Crystal; Space group; System; Theory; Remark; Result; lab value
SnC; Fm-3m; -; r2SCAN meta-GGA; -; volume 13.4 Å³ per atom; -
ordered AuScTe₀.₂₅Se₁.₇₅; Pm, #6; -; DFT (PBEsol); -; hole mass (harmonic mean over directions) 0.442 m_e; -
PdPtNiSi3; Pmm2; -; mBEEF; -; volume 14.1 Å³ per atom; -
tetragonal dichromium boride; -; -; MACE-MPA-0 (machine-learned potential); -; energy of formation -0.38 eV per atom; -
AuCuZn2; Pmmn; -0.8% biaxial strain in the (001) plane; r2SCAN meta-GGA; -; longest distance from Zn to its first shell of neighbours 2.787 Å; -
LaCaPO; R3̄m, #166; -; r2SCAN meta-GGA; doubtful; hole mass (harmonic mean over directions) 2.360 m_e; -
Li₂GaMnSe₄; P2/m, #10; alternating spin-up and spin-down (001) planes; DFT-LDA; doubtful: it includes the strain energy of another functional's geometry; energy relative to the ferromagnetic start 32.37 meV per Mn atom; -
Sn₃HfSSe₇; Cm, #8; uniaxial [010] strain of +0.5%; rVV10; -; computed band gap 0.00 eV; -
HfTi₃MoTe₁₀; P3m1, #156; -; rev-vdW-DF2; -; volume 26.6 Å³ per atom; -
Sc4Pt3Zn; P4/mmm; -0.8% biaxial strain in the (001) plane; r2SCAN meta-GGA; doubtful; energy relative to the unstrained cell 1.751 meV/atom; -
ScCuP2Se6; P-31c; -; rev-vdW-DF2; -; mean electron mass 1.56 electron masses; -
Fe₂Pd₈Pt; C2/m, #12; -; DFT (PBEsol); -; volume 14.2 Å³ per atom; -
CaCoCuSi₂; I4̄m2, #119; -; SevenNet-0 (machine-learned potential); without LO-TO splitting; top optical phonon 356 cm⁻¹; -
MnFeZrGe₂; I4̄m2, #119; (110) biaxial strain, ε = +2%; DFT (PBEsol); -; net moment 0.76 μB per atom; -
Be₃HgZn₃Se₇; R3m, #160; keeping the Be₃HgZn₃S₇ lattice; r2SCAN meta-GGA; -; computed band gap 1.53 eV; -
NaHgTe; C2/m, #12; -; HSE06 hybrid DFT; doubtful: it relaxed to a cell whose proportions differ from the given one's by over 8%; computed band gap 1.76 eV; -
delafossite copper(I) gallium oxide; R3̄m, #166; -; B3LYP; -; computed smallest direct gap 4.098 eV; CuGaO2 (Pna21): optical gap = 1.47 eV (at an unstated temperature, by diffuse reflectance, on a powder)
Sc2InSe; R3m; -; DFT (PBEsol); -; energy of formation -1.01 eV per atom; -
Ba₂AgSbO₆; I4/m, #87; uniaxial [001] strain of +2.4%; revTPSS; doubtful; mean electron mass 2.04 electron masses; -
CaPdAgSn₂; I4̄m2, #119; -; PET-OMat-S (machine-learned potential); -; "elastic constant C11 71.29 GPa; elastic constant C12 42.16 GPa; elastic constant C13 56.60 GPa; elastic constant C33 96.82 GPa; elastic constant C44 -13.49 GPa"; -
ordered TiP₀.₂₅Sb₀.₆₂₅As₀.₁₂₅; Fmm2, #42; -; DFT (PBEsol); -; density of states within about 0.4 eV of the Fermi level 0.754 states/eV per atom; -
LiSeAsS; Cm; -0.5% biaxial strain in the (100) plane; SCAN; doubtful; hole mass (harmonic mean over directions) 0.098 m_e; -
AgAl₂Te₄; P4̄2m, #111; -; r2SCAN meta-GGA; -; energy of formation -0.40 eV per atom; -
ordered In₀.₅Ga₀.₅Se; P4/mmm, #123; -; PET-OMat-S (machine-learned potential); -; energy of formation -0.39 eV per atom; -